Simulation summary

| crystal | symmetry | system | theory | remark | result | expt. |
|---|---|---|---|---|---|---|
| GdZn2Ge2 | I4/mmm | on the lattice of GdCu2Ge2 | DFT (PBEsol) | - | net moment 1.4 μB/atom | - |
| Pd4Ag5 | Immm | fixed Pd4Cu5 cell | DFT (PBEsol) | - | density of states within about 0.2 eV of the Fermi level 0.363 states/eV per atom; shear modulus (Hill average) 98.36 GPa; Young's modulus (Hill average) 272.7 GPa; Poisson's ratio (Hill average) 0.386; longitudinal speed of sound in a polycrystal 6.192 km/s; transverse speed of sound in a polycrystal 2.665 km/s | - |
| Ti2Sn2S5Se3 | P3m1 | under 2 GPa | r2SCAN+D3(BJ) | - | computed band gap 0.2 eV | - |
| CaPdCuGa2 | I-4m2 | under 5 GPa | DFT (PBEsol) | - | computed band gap 0.0 eV | - |
| NbSi5CGe5 | P3m1 | - | DFT-LDA | - | density of states within about 0.4 eV of the Fermi level 0.395 states/eV per atom | - |
| MgZn2Cl6 | C2/m | - | rVV10 | - | computed smallest direct gap 3.980 eV | - |
| NaNCO | R-3 | - | r2SCAN+D3(BJ) | - | volume 17 Å³/atom | - |
| MoGe2 | Pnma | - | DFT (PBEsol) | - | elastic Debye temperature 499.6 K | - |
| LiFeSe2 | P6_3mc | - | r2SCAN meta-GGA | - | computed band gap 0.5 eV | - |
| Ta2Si | I4/mcm | - | r2SCAN+SOC | - | density of states within about 0.2 eV of the Fermi level 0.404 states/eV per atom | - |
| Mo3WTe8 | Imm2 | under uniaxial strain of -2.4% in the [100] direction | DFT-LDA | doubtful | hole mass (harmonic mean over directions) 0.646 m_e | - |
| Ag2CdGeTe3Se | Cm | - | HSE06 hybrid DFT | - | computed smallest direct gap 0.560 eV; hole mass (harmonic mean over directions) 0.189 m_e | - |
| LaY3Co2In2 | Cm | - | PET-OMat-S (machine-learned potential) | - | volume 25 Å³/atom | - |
| BaSrZn2Cl8 | I-4 | - | DFT (PBEsol) | - | hole mass (harmonic mean over directions) 1.486 m_e; median energy of the optical transitions 8.927 eV | - |
| CdCN2 | R-3m | under biaxial strain of -2.4% in the (0001) plane, other dimensions fixed | GLLB-SC | - | mean electron mass 0.74 m_e | - |
| L10 NiFe | - | +2.25% uniaxial deformation along [110], cell otherwise fixed | MEAM (force field) | - | energy relative to the unstrained cell 4.058 meV/atom; uniaxial stress, positive in tension 4.904 GPa | - |
| Ca2SnO4 | Pbam | biaxial ε∥ = +3%, (001) plane | HSE06 hybrid DFT | - | lattice constant a 5.919 Å; lattice constant b 10.05 Å; lattice constant c 3.219 Å; density 4.560 g/cm³; mean distance to the nearest neighbour 2.174 Å; shortest distance from Ca to its first shell of neighbours 2.382 Å | Ca2SnO4 (Pbam): a = 5.754, b = 9.702, c = 3.266 Å (diffraction, on the paper's own axes) |
| Li2Se2AsPS2 | Pm | - | WC | doubtful: it includes the strain energy of another functional's geometry | energy of formation -0.7 eV/atom | - |
| In4Al2PSb5 | P3m1 | - | PET-OMAD-S (machine-learned potential) | without LO-TO splitting | top optical phonon 322 cm-1 | - |
| LaPdCuCd | R3m | - | HISS+SOC | - | density of states within about 0.2 eV of the Fermi level 0.443 states/eV per atom; mean Fermi velocity 6.498 10⁵ m/s | - |
| C16H10ZnN4O2 | P-1 | under 2 GPa | r2SCAN+D3(BJ) | - | volume 9 Å³/atom | - |
| TaNi5 | P4/mmm | - | SevenNet-l3i5 (machine-learned potential) | - | energy of formation -0.1 eV/atom | - |
| Ca2ZnSn | Fm-3m | - | r2SCAN meta-GGA | - | volume 27 Å³/atom | - |
| Pb2MgZnSe4 | Pm | on the lattice of Pb2CdZnSe4 | r2SCAN meta-GGA | - | mean distance to the nearest neighbour 2.589 Å; mean distance from the Mg site to its 4 nearest neighbours 2.579 Å | - |